Computed values

When Ag<sub>2</sub>Se (Pn-3m, no. 224) (at 1 GPa) is calculated with PW91, the calculated E<sub>g</sub> (direct) is 1.634 eV. In experiments on Ag2Se (P212121) at ambient pressure, the band gap is 0.2 eV (polycrystal).

When Ge<sub>4</sub>S<sub>2</sub>SeTe (Pm, no. 6) (ε<sub>biax</sub> = +2% in the (001) plane, all other strains zero) is calculated with rSCAN, the calculated E<sub>g</sub> (direct) is 0.932 eV.

When h-BN (P63/mmc) is calculated with HSE, the calculated E<sub>g</sub> (direct) is 4.804 eV. In experiments on BN (hexagonal (h-BN), P63/mmc), the smallest direct gap is 6.45 eV (film, doped, 300 K, photocurrent excitation spectroscopy).

We ran GGA-PBEsol on TiZr<sub>2</sub>HfO<sub>8</sub> (Pm, no. 6) (uniaxially strained by +2.4% along [100]) and found that its calculated E<sub>g</sub> (direct) is 3.476 eV.